Calculated properties

formula	symmetry	system	method	remark	result	expt.
ordered PbSi1.5Ge2.5	No. 160	-	PET-OMat-S (machine-learned potential)	-	lowest Γ-point phonon frequency excluding acoustic modes (imaginary reported as negative) 15.86 1/cm	-
ordered AlAs0.5Sb0.5	No. 25	-	DFT-PBEsol	-	bulk modulus B 61 GPa	-
CdSnBr6	No. 148	-	SevenNet-l3i5 (machine-learned potential)	-	bulk modulus B 18 GPa	-
ordered Sn0.5Ge0.5	No. 166	+2% biaxial strain in the (0001) plane	DFT-r2SCAN	-	lattice constant a 4.421 angstrom; c-axis lattice parameter 21.27 angstrom; crystal density 5.294 g cm⁻³; average nearest-neighbour interatomic distance 2.650 angstrom; shortest bond length from Sn to its first coordination sphere 2.654 angstrom; d_max from Sn to its first coordination shell 2.775 angstrom	-
CaMgIn2	No. 225	-	r2SCAN+D3(BJ)	-	atomic volume 24.6 Å^3/atom	-
wurtzite AlP	No. 186	+2% biaxial strain in the (0001) plane	DSH	-	calculated band gap Eg 2.67 eV	unstrained AlP (F-43m): band gap = 2.45 eV (300 K, indirect absorption edge)
Zr3NbC2N2	No. 187	-	PET-OMAD-S (machine-learned potential)	-	VRH shear modulus G 148.2 GPa; isotropic Young's modulus in the Voigt–Reuss–Hill (VRH) scheme 367.8 GPa; C11 442.2 GPa; C12 146.4 GPa; C13 113.4 GPa; C33 494.5 GPa	-
AgSO4	No. 2	-1.5% biaxial strain in the (010) plane	WC	-	calculated band gap Eg 0.00 eV	-
SrRh2B2N	I4/mmm	at 5 GPa	mBEEF	-	electronic density of states near the Fermi level (within about 0.2 eV) 0.224 states/eV per atom	-
MgNb2O6	No. 12	-	MACE-MPA-0 (machine-learned potential)	without LO-TO splitting	highest-frequency Γ mode without LO–TO splitting 856 1/cm	MgNb2O6 (Pbcn): highest zone-centre phonon = 906.8 cm⁻¹ (powder, doped, Raman)
Mg2Cd4ZnSe7	No. 160	-	PET-MAD-S 1.6+D3(BJ) (machine-learned potential)	-	lowest Γ-point phonon frequency excluding acoustic modes (imaginary reported as negative) 21.16 1/cm; κl,avg (300 K) 5.161 W m-1 K-1; lattice contribution to the thermal conductivity normal to the c axis at 300 K 5.543 W m-1 K-1; κL,c(300 K) 4.398 W m-1 K-1; lattice thermal conductivity (κxx + κyy + κzz)/3 at 300 K with one isotope per element 5.313 W m-1 K-1	-
ordered MgSe0.4Te0.6	No. 119	+1.6% uniaxial strain along [001]	DFT (LDA)	-	energy difference ΔE with respect to the unstrained lattice 0.576 meV/atom; uniaxial stress (tension positive) 0.381 GPa	-
Ba3MoO6	No. 12	+1% biaxial strain in the (010) plane	DFT-PBEsol	-	atomic volume 16.6 Å^3/atom	-
RbK2NaI4	P2/m	-	DFT-HSE06	-	atomic volume 44.4 Å^3/atom	-
HgAlGaSe2	No. 12	-	DFT-PBEsol	doubtful	me* 0.26 m_0	-
SrCu	Cmcm	-	r2SCAN+D4	-	atomic volume 27.9 Å^3/atom	-
WC-type NbN	P-6m2	-	OFR2	-	atomic volume 10.8 Å^3/atom	volume = 10.44 Å³/atom (diffraction)
In2Al3As3P2	No. 160	-	PET-OMat-S (machine-learned potential)	-	lowest Γ-point phonon frequency excluding acoustic modes (imaginary reported as negative) 41.41 1/cm	-
BaMgAg2In2	No. 164	-	DFT-HSE06	without LO-TO splitting	highest-frequency Γ mode without LO–TO splitting 178 1/cm	-
Ca4ZnAl	No. 123	-	DFT-HSE06	-	calculated band gap Eg 0.00 eV	-
Rb2SeI6	No. 225	-	DFT-PBEsol	doubtful	directionally averaged hole effective mass (harmonic mean) 0.701 m_0	-
MgZn4S3Se2	No. 160	-	DFT-PBEsol	-	C13 41.15 GPa; C33 126.5 GPa; C44 21.42 GPa; isotropic Poisson ratio (VRH) 0.323; polycrystalline longitudinal elastic wave velocity vl 4.933 km s⁻¹; transverse acoustic velocity vT in polycrystalline form 2.524 km s⁻¹	-
GeSnS3Te	No. 156	-	r2SCAN+D3(BJ)	-	electronic density of states near the Fermi level (within about 0.2 eV) 0.268 states/eV per atom	-
Mo2TaW2N5	P3m1	-	HSEsol+SOC	-	calculated band gap Eg 0.00 eV	-
ZrO2	No. 137	at 20 GPa	rigid-ion Morse (force field)	doubtful	atomic volume 10.4 Å^3/atom	ZrO2 (P42/nmc) at ambient pressure: volume = 11.13 Å³/atom (diffraction)
TaNbCo4Al6	No. 139	-	DFT-PBEsol	-	electronic density of states near the Fermi level (within about 0.4 eV) 0.523 states/eV per atom	-
Zr2Nb4C3	No. 164	-	DFT-HSE06	-	atomic volume 14.8 Å^3/atom	-
MgMoN2	No. 194	+3% biaxial strain in the (10-10) plane	DFT-r2SCAN	-	atomic volume 10.1 Å^3/atom	unstrained MgMoN2 (P63/mmc): volume = 9.68 Å³/atom (298 K, diffraction)
CaZn4SeTe4	No. 44	-	DFT-r2SCAN	-	directionally averaged hole effective mass (harmonic mean) 0.676 m_0	-
hexagonal La2O3	-	-1.5% uniaxial strain along [1-100]	DFT-HSE06	-	atomic volume 16.3 Å^3/atom	unstrained La2O3 (Ia-3): volume = 18.62 Å³/atom (diffraction)
K2PbGeBr6	No. 146	-	DFT (LDA)	doubtful: it relaxed to a cell whose proportions differ from the given one's by over 8%	directionally averaged hole effective mass (harmonic mean) 0.263 m_0; VRH shear modulus G 6.40 GPa; isotropic Young's modulus in the Voigt–Reuss–Hill (VRH) scheme 17.72 GPa; C11 39.43 GPa; C12 26.15 GPa	-
HfTiSi	No. 46	-	DFT (LDA)	-	atomic volume 16.3 Å^3/atom	-